Simulation summary

tetragonal FrInO2 (110) surface (I-42d), 20.2 Å thick layer
functional: r2SCAN+rVV10
theoretical minimum direct band gap: 1.727 eV

monoclinic CaPZn (C2/m)
functional: DFT-HSE06
theoretical minimum direct band gap: 1.258 eV
harmonic mean of the directional hole effective masses: 0.732 mₑ

orthorhombic Cs2Pt3Te4 (Fmmm)
functional: DFT-HSE06
theoretical minimum direct band gap: 1.976 eV
harmonic mean of the directional hole effective masses: 0.715 mₑ

HgSbP (P3m1), (11-20) surface, 5.8 Å film
functional: DFT-HSE06
theoretical minimum direct band gap: 1.066 eV

tetragonal Al2As3B (100) surface (I-4m2), 9.4 Å thick layer
functional: DFT-HSE06
theoretical minimum direct band gap: 1.328 eV

trigonal GaN2Y (11-20) surface (P3m1), 3.5 Å thick layer
functional: HSEsol
theoretical minimum direct band gap: 2.594 eV

Ga2Al3AsSb4 (Cm), (010) surface, 6.4 Å film
functional: DFT-HSE06
theoretical minimum direct band gap: 0.852 eV

monoclinic Ga3In3STe5 (Cm), atomically thin sheet, 1 monolayer
functional: HISS
theoretical minimum direct band gap: 2.106 eV
harmonic mean of the directional hole effective masses: 0.447 mₑ

La3PAs2 (Immm), (001) surface, 12.9 Å film
functional: DFT-r2SCAN
remark: doubtful: the gap is so narrow that the bands may be crossed or inverted
theoretical minimum direct band gap: 0.403 eV

monoclinic HfS2Se2Ti (C2/m), atomically thin sheet, 1 monolayer
functional: r2SCAN+D3(BJ)
theoretical minimum direct band gap: 0.348 eV

ZrSe3 (P21/m), sheet, 2 layers
functional: r2SCAN+D3(BJ)
theoretical minimum direct band gap: 0.975 eV

Ga3N2P (Cmc21)
functional: DFT-HSE06
theoretical minimum direct band gap: 2.902 eV

monoclinic HfS6SnTi (Cm), atomically thin sheet, 3-layer-thick film
functional: HSE06+D3(BJ)
theoretical minimum direct band gap: 1.693 eV

orthorhombic HMgN (110) surface (Ama2), 7.0 Å thick layer
functional: mBEEF
theoretical minimum direct band gap: 2.669 eV

monoclinic yttrium disulfide (001) surface (P21/c), 3.9 Å thick layer
functional: DFT-HSE06
theoretical minimum direct band gap: 3.680 eV

Ba5SSe4 (Immm), (100) surface, 4.6 Å film
functional: HISS
theoretical minimum direct band gap: 3.474 eV

T-yttrium orthoniobate (001) surface, 10.9 Å thick layer
functional: DFT-HSE06
theoretical minimum direct band gap: 5.549 eV
experiment: bulk YNbO4 (C2/c): band gap 4.4 eV (transmittance)

monoclinic Cu2GeHgS3Se (010) surface (Cm), 3.9 Å thick layer
functional: DFT-HSE06
theoretical minimum direct band gap: 2.543 eV

rhombohedral PSr2 (11-20) surface (R-3m), 8.9 Å thick layer
functional: DFT-HSE06
remark: doubtful: the gap is so narrow that the bands may be crossed or inverted
theoretical minimum direct band gap: 0.409 eV

rhombohedral Cu2MgSe2 (R-3m)
functional: MS2
theoretical minimum direct band gap: 0.479 eV

In2O5Sr2, thin film exposing the (100) face, film thickness ~14 Å, plane indexed on the ordered lattice, Ba replacing the outermost Sr atoms
functional: DFT-HSE06
theoretical minimum direct band gap: 3.126 eV

tetragonal GeHgK2Se4 (100) surface (I-42m), 11.9 Å thick layer
functional: DFT-HSE06
theoretical minimum direct band gap: 2.668 eV

monoclinic BiTe4Tl5 (100) surface (C2/m), 9.6 Å thick layer
functional: HISS
theoretical minimum direct band gap: 1.221 eV

monoclinic ClCuSeTe (P21/c), atomically thin sheet, 1 monolayer
functional: r2SCAN+D3(BJ)
theoretical minimum direct band gap: 1.309 eV